Simulation summary

HSE06@PBE gives Mo4S3Te5 (Cm) a calculated widest DOS gap near the Fermi level EF of 0.960 eV and a calculated electronic gap between occupied and empty levels of 0.960 eV.
PW91 predicts that the (100) face of hafnium germanate (Cmmm) (slab thickness = 6.6 Å) has an ionisation energy of 7.97 eV.
PBE+D3 gives aluminum antimonide (F-43m) a polycrystalline longitudinal sound velocity of 4.803 km s⁻¹, a polycrystalline shear wave velocity of 2.733 km s⁻¹ and a Debye temperature derived from elastic moduli of 291.5 K. Measurements on AlSb (F-43m) find a longitudinal speed of sound of 4.85 km/s (298 K), a transverse speed of sound of 2.84 km/s and a Debye temperature of 292 K.
r2SCAN gives titanium dioxide (Imma) (biaxially strained by +3% in the (100) plane) a calculated widest DOS gap near the Fermi level EF of 2.554 eV and a calculated electronic gap between occupied and empty levels of 2.554 eV. In experiments on unstrained TiO2 (phase not stated), the band gap is 3.2 eV (pure).
vdW-DF-C09 predicts that the (001) face of manganosite (manganese(II) oxide) (slab thickness = 8.7 Å) (remark: not the ground state) has a net spin moment of 2.35 μB per atom.
LDA gives InGa2Al3N6 (Cm) a volume per atom of 11.3 A^3/atom.
PBE predicts that a neutral Bi vacancy in a sheet of BiSbTe3 (20-atom cell) has a thickness excluding van der Waals radii of 7.880 Å, an average outward movement of the atoms coordinating the defect site of 0.055 Å and a largest displacement of a host atom of 1.696 Å.
LDA gives the (010) face of InN2Sc (Pmmn) (slab thickness = 6.9 Å) (remark: doubtful: it includes the strain energy of another functional's geometry) a surface formation energy of 1.22 J/m^2.
PBE predicts that the (11-20) surface of CaMg (R-3m) (11.1 Å film) has an average DOS within approximately ±0.2 eV of the Fermi level of 1.013 states/eV per atom.
HSE06@PBE predicts that wurtzite MgSe (P63mc) has a calculated Eg of 3.57 eV. Experiment gives MgSe (zinc blende, F-43m) a band gap of 4.05 eV (300 K).
PBE predicts that the (001) face of CoFe2MnNi2 (P2/m) (slab thickness = 12.2 Å) has a nearest-neighbor distance averaged over all atoms of 2.430 Å, a slab thickness between the outermost nuclei of 10.14 Å and a closest atom–atom distance of 2.406 Å.
PBE0+D4 predicts that Ga3In2P5 (R3m) has a calculated widest DOS gap near the Fermi level EF of 2.369 eV and a calculated electronic gap between occupied and empty levels of 2.369 eV. Experiment gives Ga0.6In0.4P (alloy, F-43m) a band gap of 1.85 eV (approximate; 30-35 nm film made by In ion implantation of GaP(111) and annealing).
r2SCAN predicts that the (0001) face of Fe3Re (P63/mmc) (slab thickness = 8.1 Å) (remark: doubtful) has a net spin moment of 1.05 μB per atom.
PBE predicts that a sheet of Bi2SbAsS3Te3 (remark: doubtful) has an ionisation energy of 5.99 eV.
PET-OMat-S (machine-learned potential) predicts that V2TaNbO8 (Imm2) has a polycrystalline shear wave velocity of 3.717 km s⁻¹ and a Debye temperature derived from elastic moduli of 547.5 K.
r2SCAN gives As substituting for Si (site 3 of 4) in Pt3PdSi4 (Pm) (1 in 16) (remark: doubtful: it includes the strain energy of another functional's geometry) a substitution energy of 1.13 eV.
PBEsol predicts that Cl substituting for O (site 1 of 2) in NaLiNb2O6 (R3) (1 in 24) has a total spin moment per cell of 1 μB and a maximum spin magnetic moment on a single atom of 0.190 μB.
PBEsol gives the (11-20) face of yttrium disilicide (P6/mmm) (slab thickness = 8.1 Å) a work function Φ of 3.98 eV. As measured, YSi2 (phase not stated) has a work function of 3.48 eV (thermionic emission).
PBE gives Ge substituting for In in corundum-type In2O3 (R-3c) (1 in 16) a calculated widest DOS gap near the Fermi level EF of 1.129 eV and a calculated electronic gap between occupied and empty levels of 0.000 eV. In experiments on undoped In2O3 (corundum (α), R-3c), the optical gap is 3.7 eV.
r2SCAN gives an isolated sheet of S2SeTeZr2 an electron affinity (EA) of 5.31 eV.
HSE06@PBE predicts that the (11-20) surface of InGaN2 (R3m) (8.5 Å film) has a calculated Eg (direct) of 1.446 eV. Experiment gives In0.5Ga0.5N (alloy, wurtzite, P63mc) a band gap of 1.75 eV (film, 295 K, optical absorption).
PBEsol predicts that a neutral Mg-on-Sn antisite (MgSn) in Cu4MgSn (F-43m) (24-atom supercell) has an average DOS within approximately ±0.4 eV of the Fermi level of 0.328 states/eV per atom.
HSE06@PBE predicts that the (11-20) face of Cd2SeTe (P3m1) (slab thickness = 6.7 Å) has an ionisation energy of 6.06 eV.
PBEsol gives the (10-10) face of Al2Cu (P-3m1) (slab thickness = 7.4 Å) a nearest-neighbor distance averaged over all atoms of 2.463 Å, a slab thickness between the outermost nuclei of 6.121 Å and a closest atom–atom distance of 2.449 Å.
PBE+D3(BJ) gives an isolated sheet of AsBrZr (P3m1) (number of layers: 5) a nearest-neighbor distance averaged over all atoms of 2.688 Å, a thickness excluding van der Waals radii of 28.28 Å and a mean spacing of neighbouring layers of 6.246 Å.
PBE+D3(BJ) gives a neutral vacant Te site (VTe) in HfSeTe (P3m1) (27-atom supercell) an average outward movement of the atoms coordinating the defect site of 0.281 Å and a largest displacement of a host atom of 0.287 Å.
PBEsol predicts that the (001) face of Fe2MnNi3 (P2/m) (slab thickness = 18.2 Å) has a work function Φ of 5.01 eV.
PBEsol predicts that the (100) surface of Ni6SiSe2 (I4mm) (5.3 Å film) has a work function Φ of 4.78 eV.
PET-OMat-S (machine-learned potential) predicts that the (100) face of GePdPtSi (Pmn21) (slab thickness = 3.6 Å) has a surface formation energy of 0.87 J/m^2.
PBE gives neutral interstitial Sn (Sn_i) in Ge3Sn (P3m1) (32-atom supercell, Ge-rich conditions) an energy of formation of 0.71 eV.
PBEsol predicts that a neutral Sc-on-Y antisite in Y2ScInN4 (R-3m) (32-atom cell) has a calculated widest DOS gap near the Fermi level EF of 0.765 eV and a calculated electronic gap between occupied and empty levels of 0.765 eV.
PBEsol predicts that Mg substituting for Na (site 1 of 3) in Na4TiP2O9 (Cmme) (1 in 8) has an a-axis lattice constant of 7.039 Å, a cell parameter along the b axis of 15.53 Å, a lattice constant c of 7.461 Å, an average distance from the dopant site to its 4 nearest neighbors of 2.106 Å and a relative variation of the volume per atom of -1.965 %.